Simulation summary

When ordered BaTi0.5Zr0.5O3 (#123) is calculated with r2SCAN, the effective mass of electrons is 0.67 m₀.
We ran LDA on AuScCl4 (C2/m) (at 6 GPa) and found that its calculated Eg^dir is 0.757 eV.
We ran PBE on ordered Hf0.25Zr0.5Ti0.25O2 (#6) ([010]–[100] shear strain: +1.2%) and found that its energy relative to the unstrained structure is -0.098 meV atom⁻¹ and its shear stress is -0.025 GPa.
We ran PBEsol on SnSi3 (P3m1) (at 3 GPa) and found that its volume is 22.2 Å^3/atom.
We ran r2SCAN on O3PdSr2 (#71) (+1.5% isotropic strain within the (100) plane) (remark: without LO-TO splitting) and found that its top zone-centre optical mode is 567 cm⁻¹.
When ordered Si0.5Ge0.5 (#166) is calculated with PBE (remark: without LO-TO splitting), the top zone-centre optical mode is 458 cm⁻¹. In the lab, Si0.5Ge0.5 (diamond-type random alloy, Fd-3m) shows a highest zone-centre phonon of 490 cm⁻¹ (film, 300 K, Raman scattering).
We ran PBEsol on CoCuAl (F-43m) and found that its unit-cell edge length a is 5.465 angstrom, its calculated density is 6.082 g/cc and its mean nearest-neighbour (NN) spacing is 2.367 angstrom.
We ran PBEsol on ordered Mg0.5Zn0.5SnO3 (#146) (+3.6% isotropic strain within the (0001) plane) and found that its lattice strain Δd/d0 of the (0001) planes is -2.786 %.
When CInV2 (#194) (+3% isotropic strain within the (0001) plane) is calculated with WC, the mean density of states in a window of roughly ±0.2 eV centred on EF is 0.809 states/eV per atom.
When N3TaWZr (#156) (under an applied pressure of 20 GPa) is calculated with PBE, the mean density of states in a window of roughly ±0.2 eV centred on EF is 0.417 states/eV per atom.
We ran PBE+D3(BJ) on ordered In0.75Ga0.25Te0.5Se0.5 (#156) (+2% isotropic strain within the (0001) plane) and found that its lattice strain Δd/d0 of the (0001) planes is -1.727 %.
When rocksalt tin(II) selenide (#225) is calculated with r2SCAN, the arithmetic mean of the Voigt and Reuss shear moduli is 31.98 GPa, the Hill-averaged Young's modulus is 80.04 GPa, the C11 is 137.2 GPa, the C12 is 11.91 GPa, the C44 is 19.66 GPa and the Poisson's ratio (Voigt–Reuss–Hill average) is 0.252. As measured, SnSe (Pnma) has a Poisson's ratio of 0.37 (ultrasonic pulse echo). As measured, SnSe (α, Pnma) has a shear modulus of 16 GPa and a Young's modulus of 39 GPa.
We ran mBJ on ScInSi2O7 (C2/m) and found that its calculated bandgap is 5.79 eV.
We ran MACE-MPA-0 (machine-learned potential) on K2VSbO6 (Fm-3m) (at 9 GPa) and found that its volume is 11.6 Å^3/atom.
We ran r2SCAN on sulvanite-type Cu3NbS4 (P-43m) and found that its arithmetic mean of the Voigt and Reuss shear moduli is 26.28 GPa, its Hill-averaged Young's modulus is 65.34 GPa, its C11 is 98.36 GPa, its C12 is 14.40 GPa and its C44 is 19.03 GPa.
When wurtzite cadmium(II) telluride is calculated with WC, the effective mass of electrons is 0.06 m₀. Measurements on CdTe (zincblende, F-43m) find an electron mass of 0.11 m_e (300 K).
When palladinite (palladium monoxide) is calculated with LDA (remark: without LO-TO splitting), the top zone-centre optical mode is 633 cm⁻¹. Experimentally, it has a highest zone-centre phonon of 651 cm⁻¹ (B1g, highest of Raman-active modes only, Raman scattering).
We ran PBE on SbF3 (Fm-3m) and found that its calculated density is 6.492 g/cc, its mean nearest-neighbour (NN) spacing is 2.458 angstrom, its unit-cell edge length a is 5.676 angstrom and its mean Sb-site bond distance (CN = 8) is 2.458 angstrom. Measurements on SbF3 (orthorhombic, Ama2) find a density of 4.379 g/cm³ (294 K).
When C5Ti8 (#166) is calculated with GFN1-xTB (tight binding), the volume is 11.8 Å^3/atom.
We ran PET-MAD-S 1.6 (machine-learned potential) on Ta3VSe10 (Pm) and found that its lowest optical phonon frequency at Γ (imaginary shown as negative) is -79.47 cm⁻¹.
We ran PBE on ordered Na0.25Li1.75O (#215) ([110]–[001] shear strain: +3%) and found that its calculated bandgap is 4.42 eV.
We ran PBE on Co3InN (Pm-3m) (+1% uniaxial strain along [111]) and found that its unit-cell edge length a is 3.858 angstrom, its calculated density is 8.838 g/cc, its mean nearest-neighbour (NN) spacing is 2.086 angstrom, its smallest first-neighbour distance of nitrogen is 1.929 angstrom, its maximum distance from N to its first-shell neighbors is 1.929 angstrom and its average Poisson strain is -0.296 %. Experiment gives unstrained Co3InN (Pm-3m) a = 3.854 Å (powder diffraction).
When CNbPV (#187) (-2.4% isotropic strain within the (10-10) plane) is calculated with PBE, the mean density of states in a window of roughly ±0.2 eV centred on EF is 0.381 states/eV per atom, the energy relative to the unstrained structure is 20.07 meV atom⁻¹ and the average of the two in-plane principal stresses (tension taken as positive) is -11.18 GPa.
We ran LDA+U on sodium ferrite (NaFeO2) (#12) and found that its highest spin moment of any atom is 4.146 μ_B. Experimentally, NaFeO2 (β, Pna21) has an ordered moment of 4.2 μB (for Fe, 290 K).